Calculated properties

Crystal & Symmetry & Case & Functional & Remark & Result & measured \\
\hline
ordered AgAlS$_{0.5}$Te$_{1.5}$ & C2, no. 5 & - & PBEsol & - & formation energy -0.4 eV per atom & - \\
Zr$_3$Pt$_4$As$_4$ & I$\bar{4}$2m, no. 121 & - & PET-OMAD-S (machine-learned potential) & - & softest optical mode frequency at q = 0 (negative if unstable) 67.71 cm-1; average lattice thermal conductivity at 300 K 2.571 W/(m·K); lattice thermal conductivity perpendicular to the c axis at 300 K 2.680 W/(m·K); κ$_{ph}$ ∥ c at 300 K 2.354 W/(m·K); average lattice thermal conductivity of the isotopically pure crystal at 300 K 2.581 W/(m·K) & - \\
ordered Ti$_{0.5}$Hf$_{0.5}$ & Pmma, no. 51 & - & PET-OMat-S (machine-learned potential) & - & cell volume per atom 20 Å3/atom & - \\
CdGaSn$_2$ & P4/mmm, no. 123 & in the InGaSn$_2$ lattice & PBEsol & - & intraband plasma frequency ω$_p$ (isotropic average) 9.210 eV; intraband plasma energy for polarisation parallel to the basal plane 9.741 eV; Drude ħω_p (c-axis component) 8.045 eV; orientationally averaged ρλ figure of merit 7.986 10⁻¹⁶ Ω m²; resistivity–mean free path product in the basal plane 7.166 10⁻¹⁶ Ω m²; bulk resistivity × MFP, c direction 10.36 10⁻¹⁶ Ω m² & - \\
Ru$_2$Si & Fm$\bar{3}$m, no. 225 & - & r2SCAN & - & cell volume per atom 15 Å3/atom & - \\
CdHfN$_2$ & R$\bar{3}$m, no. 166 & in the MgHfN$_2$ lattice & HSE06 & - & softest optical mode frequency at q = 0 (negative if unstable) 104.6 cm-1 & - \\
Cs$_2$PbClI$_5$ & I4mm, no. 107 & - & HSE06 & - & cell volume per atom 47 Å3/atom & - \\
Fe$_2$Pt$_2$Al & C2/m, no. 12 & - & MACE-MPA-0 (machine-learned potential) & - & formation energy -0.5 eV per atom & - \\
RbAu$_2$PSe$_4$ & I222, no. 23 & external pressure of 1.5 GPa & HISS & - & cell volume per atom 28 Å3/atom & - \\
ScHfAg$_4$ & P4/mmm, no. 123 & - & HSE06 & - & mean density of states in a window of roughly ±0.2 eV centred on E$_F$ 0.367 states/eV per atom & - \\
NaAg$_2$InCl$_6$ & R3, no. 146 & (0001)-plane biaxial strain: -3% & r2SCAN & - & E$_{strain}$ 6.554 meV atom⁻¹; average in-plane stress (tensile positive) -1.409 GPa & - \\
NbAs & P4/nmm, no. 129 & in the HfAs lattice & HSE06 & - & mean density of states in a window of roughly ±0.2 eV centred on E$_F$ 0.612 states/eV per atom; ⟨v$_F$⟩ 5.293 10⁵ m/s & - \\
Pt$_7$Ni & Fm$\bar{3}$m, no. 225 & - & PBEsol+SOC & doubtful & magnetization M 0.2 μB per atom & - \\
ordered Mg$_{0.125}$Zn$_{0.875}$S$_{0.75}$Se$_{0.25}$ & P3m1, no. 156 & - & PET-OMAD-S (machine-learned potential) & - & softest optical mode frequency at q = 0 (negative if unstable) 27.28 cm-1; average lattice thermal conductivity at 300 K 11.85 W/(m·K); lattice thermal conductivity perpendicular to the c axis at 300 K 13.68 W/(m·K); κ$_{ph}$ ∥ c at 300 K 8.195 W/(m·K); average lattice thermal conductivity of the isotopically pure crystal at 300 K 12.35 W/(m·K) & - \\
In$_3$AlN$_3$Sb & Pmm2, no. 25 & - & HSE06 & - & formation energy 0.1 eV per atom & - \\
ordered Sc$_3$Al$_{0.5}$Ga$_{0.5}$Si$_2$ & C2/m, no. 12 & - & PBEsol & - & formation energy -0.7 eV per atom & - \\
CsLi2Sb & Pmmn & - & r2SCAN & - & formation energy -0.7 eV per atom & - \\
ZrNbV$_4$ & F$\bar{4}$3m, no. 216 & - & PET-OMAD-S (machine-learned potential) & - & longitudinal wave speed c$_L$ in a polycrystal 4.795 km/s; S-wave velocity of the polycrystalline material 1.255 km/s; elastic-constant Debye temperature T$_D$ 172.0 K & - \\
CsRb$_2$SbF$_6$ & R3, no. 146 & - & PET-MAD-S 1.6 (machine-learned potential) & - & incompressibility 24 GPa & - \\
ordered Ba$_{0.5}$Ca$_{0.5}$F & R$\bar{3}$m, no. 166 & - & SOGGA & - & stiffness matrix element C44 19.71 GPa; Poisson's ratio (Voigt–Reuss–Hill average) 0.310; longitudinal wave speed c$_L$ in a polycrystal 4.316 km/s; S-wave velocity of the polycrystalline material 2.263 km/s; elastic-constant Debye temperature T$_D$ 256.3 K & - \\
LiLuPdSn & F$\bar{4}$3m, no. 216 & in the LiLuNiSn lattice & SG4 & - & softest optical mode frequency at q = 0 (negative if unstable) 161.2 cm-1 & - \\
MgTaAu$_2$ & I4/mmm, no. 139 & - & PET-OMat-S (machine-learned potential) & - & arithmetic mean of the Voigt and Reuss shear moduli 42.15 GPa; VRH Young's modulus 114.6 GPa; stiffness matrix element C11 208.4 GPa; stiffness matrix element C12 76.44 GPa; stiffness matrix element C13 121.4 GPa; stiffness matrix element C33 164.5 GPa & - \\
zinc-blende ZnO & - & - & r2SCAN & - & cell volume per atom 12 Å3/atom & ZnO (P63mc): volume = 11.90 Å³/atom (293 K, diffraction) \\
K$_4$AuICl$_2$ & P2/m, no. 10 & - & SOGGA & - & average ε$_∞$ 2.930; directionally averaged long-wavelength refractive index 1.712 & - \\